First-principles data

Q: What does HSEsol give for Sr2SnO4 (strontium orthostannate) in P4_2/ncm, No. 138?
A: The calculated widest gap near the Fermi level is 4.803 eV and the calculated gap between filled and empty levels is 4.803 eV.
Experiment gives Sr2SnO4 (Cmce) an optical gap of 4.6 eV (roughly, at an unstated temperature, by optical absorption).

Task: estimate the LDA (VWN) result for a neutral strontium interstitial in SrIn8 in I4/mmm, No. 139 (27-atom host supercell) (remark: doubtful: the cells may differ in a second way, such as a distortion that only some of them made, so their differences needn't come from the stated change).
Answer: density of states within about 0.4 eV of the Fermi level 0.448 states/eV per atom

Task: estimate the LAK result for Ta2NbSbO10 in Pm (remark: doubtful).
Answer: mean electron effective mass 1.26 m_e

Q: What does EAM (force field) give for the Fe6CoPd5(001) surface in Immm, No. 71 (16.8 Å thick)?
A: The surface energy is 1.69 J/m2.

Task: estimate the r2SCAN meta-GGA result for a fluorine-on-chlorine substitution (2-fold site) in RbCl3 in R-3m, No. 166 (with 4.17% fluorine).
Answer: mean distance from the doped site to its 2 nearest neighbours 2.027 Å

Task: estimate the HSEsol result for the SrIrSi(100) surface in P4/nmm, No. 129 (6.1 Å thick).
Answer: work function 3.15 eV

Task: estimate the DFT (PBEsol) result for a neutral W vacancy (next to 4 Mo and 4 W) in W3Mo4 in I4/mmm (35-atom cell).
Answer: density of states within about 0.4 eV of the Fermi level 0.576 states/eV per atom

Q: What does N12 give for TiNiSi-type MnNiGe?
A: The density of states within about 0.4 eV of the Fermi level is 0.571 states/eV per atom, the spin polarisation near the Fermi level is -43.37 % and the largest spin moment on one atom is 2.920 μB.

Task: estimate the HSE06 hybrid DFT result for HfPd2 in I4/mmm, No. 139.
Answer: calculated band gap 0.00 eV

Task: estimate the HSE06 hybrid DFT result for the SrMg2InSn(100) surface in I4mm, No. 107 (4.7 Å thick).
Answer: density of states within about 0.2 eV of the Fermi level 0.428 states/eV per atom

Q: What does DFT (PBEsol) give for Mn substituting for Cr in CrPt5 in Amm2 (1 in 6)?
A: The substitution energy is -0.30 eV.

Q: What does r2SCAN meta-GGA give for ZrGe2 (zirconium digermanide) in P6_222, No. 180?
A: The formation energy is -0.51 eV/atom.

Task: estimate the BEEF-vdW result for a silicon-on-carbon substitution (site 1 of 2) in Mo2C (dimolybdenum carbide) in P-31m, No. 162 (site fraction 1/9).
Answer: density of states within about 0.4 eV of the Fermi level 0.614 states/eV per atom

Task: estimate the SCAN+rVV10 result for the Y2GaSi2(100) surface in Immm, No. 71 (8.0 Å thick).
Answer: work function 3.65 eV

Task: estimate the r2SCAN+rVV10 result for the LiRaFeF6(11-20) surface in P312, No. 149 (8.0 Å thick).
Answer: ionization energy 7.05 eV

Q: What does DFT-LDA give for Ga5As3Se3 in Pmm2 (remark: doubtful: the gap is so narrow that the bands may be inverted)?
A: The hole mass (harmonic mean over directions) is 0.355 m_e.

Task: estimate the EV93 result for HgZn4SSe4 in R3m.
Answer: calculated widest gap near the Fermi level 0.854 eV and calculated gap between filled and empty levels 0.854 eV

Q: What does HSE06 hybrid DFT give for P substituting for Ge (site 3 of 10) in Ge10Si5C in Pm (1 in 20)?
A: The substitution energy is -0.04 eV.

Task: estimate the r2SCAN meta-GGA result for a neutral Hf vacancy (site 3 of 3) in a sheet of Hf2SSe3 (36-atom cell).
Answer: height between the outermost atoms 3.192 Å, mean outward shift of the defect site's first shell of neighbours -0.077 Å and largest shift of a host atom 0.208 Å

Q: What does WC give for the Mg4CuIn(100) surface in C2/c, No. 15 (7.6 Å thick)?
A: The work function is 3.07 eV.

Task: estimate the DFT (PBEsol) result for the Ag2CrO2(10-10) surface in P-3m1, No. 164 (5.0 Å thick).
Answer: work function 4.56 eV

Task: estimate the MS-PBEl result for WRhAl2 in Cmmm, No. 65.
Answer: volume 14.3 Å³/atom

Task: estimate the DFT-LDA result for the NbSiSb(100) surface in P4/nmm, No. 129 (5.4 Å thick).
Answer: density of states within about 0.2 eV of the Fermi level 0.887 states/eV per atom

Task: estimate the LAK result for Li2CrCl4 in C2/c, No. 15 (remark: not the ground state).
Answer: largest spin moment on one atom 3.746 μB

Task: estimate the TM result for ZrPtPd4 in F-43m, No. 216.
Answer: formation energy -0.40 eV/atom

Q: What does SevenNet-0 (machine-learned potential) give for a neutral In vacancy (next to 4 P) in In4P3As in Pmm2 (32-atom cell, from the pure elements)?
A: The formation energy is 2.48 eV.

Q: What does r2SCAN meta-GGA give for the Co3Zn(110) surface in P4/mmm, No. 123 (7.1 Å thick)?
A: The mean distance to the nearest neighbour is 2.446 Å, the distance between the film's outermost nuclei is 5.750 Å and the shortest distance between two atoms is 2.383 Å.

Q: What does rVV10 give for rock-salt uranium arsenide?
A: The density of states within about 0.4 eV of the Fermi level is 2.717 states/eV per atom, the spin polarisation near the Fermi level is 76.96 % and the largest spin moment on one atom is 2.171 μB.
When it is measured, the ordered moment is 2.2 μB (for U).

Q: What does r2SCAN+D3(BJ) give for Ca2OCl2 in P-3m1, No. 164?
A: The volume is 20.8 Å³/atom.

Task: estimate the BLYP result for the Zr2WGe2(100) surface in P4/mbm, No. 127 (10.2 Å thick).
Answer: density of states within about 0.2 eV of the Fermi level 0.812 states/eV per atom

Task: estimate the HSE06 hybrid DFT result for a niobium-on-rhenium substitution in Ca3ReO6 in P2_1/c, No. 14 (site fraction 1/4) (remark: doubtful: the cell isn't fully relaxed).
Answer: density of states within about 0.4 eV of the Fermi level 0.062 states/eV per atom, spin polarisation near the Fermi level 99.37 %, net spin moment of the cell 2 μB and largest spin moment on one atom 0.525 μB

Task: estimate the TM result for the PtZnIn(110) surface in F-43m, No. 216 (4.3 Å thick).
Answer: work function 4.40 eV